Computed values

compound; symmetry; case; theory; remark; result; observed
GeSi2N4; P21/m; -0.5% uniaxial strain along [001]; DFT (PBE); -; "hole conductivity effective mass (directional harmonic mean) 1.143 mₑ; elastic strain energy 0.265 meV atom⁻¹; σ (uniaxial, tension positive) -1.401 GPa"; -
orthorhombic perovskite SZO; Pnma; uniaxial strain ε = +0.75% along [010]; DFT (PBEsol); doubtful; hole conductivity effective mass (directional harmonic mean) 4.548 mₑ; -
Cs₂TlBiBr₆; Fm-3m; -2.4% equibiaxial strain in (001); revPBE; -; hole conductivity effective mass (directional harmonic mean) 0.153 mₑ; -
La2GeBr2; R-3m; -; r²SCAN+D3(BJ); doubtful; hole conductivity effective mass (directional harmonic mean) 0.913 mₑ; -
lutetium scandate (LuScO₃); I4/mcm; -; DFT (PBE); doubtful; hole conductivity effective mass (directional harmonic mean) 1.034 mₑ; -
zirconium nitride bromide (ZrNBr); -; sheet, +1% in-plane biaxial strain; DFT (PBEsol); -; "hole conductivity effective mass (directional harmonic mean) 1.732 mₑ; elastic strain energy 2.277 meV atom⁻¹; mean in-plane 2D stress (positive = tensile) 2.128 N/m"; -
SnSiO4; I-4; on the lattice of GeSiO4; DFT (r2SCAN); doubtful; hole conductivity effective mass (directional harmonic mean) 3.402 mₑ; -
Hf₃TiO₈; Amm2; -; DFT (LDA); doubtful; hole conductivity effective mass (directional harmonic mean) 1.441 mₑ; -
CSiO4; Cmmm; -; revPBE; doubtful; hole conductivity effective mass (directional harmonic mean) 2.404 mₑ; -
boron nitride (BN); P-6m2; -; GFN1-xTB (tight binding); doubtful; hole conductivity effective mass (directional harmonic mean) 1.855 mₑ; -
Al₆P₅As; Cm; -; optB88-vdW; -; hole conductivity effective mass (directional harmonic mean) 0.366 mₑ; -
YAlN₂; P3m1; -2.4% equibiaxial strain in (0001); DFT (PBE); -; hole conductivity effective mass (directional harmonic mean) 1.228 mₑ; -
ScAl5N6; P3m1; -; DFT (PBEsol); -; "hole conductivity effective mass (directional harmonic mean) 1.393 mₑ; G_VRH 87.49 GPa; Hill Young's modulus EH 227.3 GPa; C11 337.6 GPa; C12 125.4 GPa"; -
InGa₅Te₆; -; sheet, +2.4% in-plane biaxial strain; r²SCAN+D3(BJ); -; hole conductivity effective mass (directional harmonic mean) 0.532 mₑ; -
Pb₂Si₃C₅; P3m1; -; LAK; -; hole conductivity effective mass (directional harmonic mean) 0.340 mₑ; -
Pb₃Zr₂TiO₉; Amm2; under an applied pressure of 2 GPa; DFT (PBE); -; hole conductivity effective mass (directional harmonic mean) 0.577 mₑ; -
trigonal potassium fluorogermanate; -; -; DFT (r2SCAN); doubtful; hole conductivity effective mass (directional harmonic mean) 6.432 mₑ; -
Sc₂MgCdAl₂O₈; Pm; -; DFT (PBE); doubtful; hole conductivity effective mass (directional harmonic mean) 1.669 mₑ; -
cesium lead tribromide (CsPbBr₃); Amm2; +2.4% uniaxial deformation along [010], cell otherwise fixed; DFT (LDA); -; hole conductivity effective mass (directional harmonic mean) 0.211 mₑ; unstrained CsPbBr3 (Pnma): hole mass 0.24 m_e (single crystal, angle-resolved photoelectron spectroscopy)
GaAl₂P₃; I-4m2; -; LDA (VWN); -; hole conductivity effective mass (directional harmonic mean) 0.291 mₑ; -
GaAlN₂; P3m1; -0.5% equibiaxial strain in (0001); DFT (PBE); -; "hole conductivity effective mass (directional harmonic mean) 0.700 mₑ; elastic strain energy 0.799 meV atom⁻¹; average of the two in-plane principal stresses (tension taken as positive) -2.172 GPa"; -
Ge₂PBr; -; sheet; DFT (LDA); doubtful; hole conductivity effective mass (directional harmonic mean) 0.497 mₑ; -
SnSi₃O₈; Fmm2; under an applied pressure of 2 GPa; DFT (LDA); doubtful; hole conductivity effective mass (directional harmonic mean) 1.984 mₑ; -
HfZrGe₂O₈; I-4; +1.6% equibiaxial strain in (001); DFT (PBE); doubtful; hole conductivity effective mass (directional harmonic mean) 5.429 mₑ; -
potassium hexaiodotellurate (K₂TeI₆); Fm-3m; -; DFT (PBEsol); doubtful; hole conductivity effective mass (directional harmonic mean) 0.734 mₑ; -
InGa₃N₄; Cm; +1% equibiaxial strain in (100); GLLB-SC; -; hole conductivity effective mass (directional harmonic mean) 0.437 mₑ; -
YAl₄BN₆; P3m1; under an applied pressure of 6 GPa; DFT (r2SCAN); doubtful; hole conductivity effective mass (directional harmonic mean) 0.960 mₑ; -
ScGaN₂; P3m1; constrained to the InGaN₂ lattice; DFT (r2SCAN); doubtful; hole conductivity effective mass (directional harmonic mean) 0.872 mₑ; -
ZnN₂H₄Se; P2₁; constrained to the ZnN₂H₄Te lattice; DFT (LDA); doubtful; hole conductivity effective mass (directional harmonic mean) 0.527 mₑ; -
Mg₂CdCaSe₄; Cm; constrained to the Mg₂CdCaS₄ lattice; DFT (PBEsol); -; hole conductivity effective mass (directional harmonic mean) 0.477 mₑ; -
tungsten disulphide (WS₂); P6₃/mmc; uniaxial strain ε = +0.75% along [1-100]; DFT (PBE); -; hole conductivity effective mass (directional harmonic mean) 0.610 mₑ; WS2 (single layer, P63/mmc): hole mass 0.4 m_e (monolayer, film, 110 K, ARPES)
MgAl₂S₂Se₂; R-3m; -; PBE+D3(BJ); -; "hole conductivity effective mass (directional harmonic mean) 0.969 mₑ; G_VRH 20.78 GPa; Hill Young's modulus EH 52.87 GPa; C11 97.45 GPa; C12 34.86 GPa"; -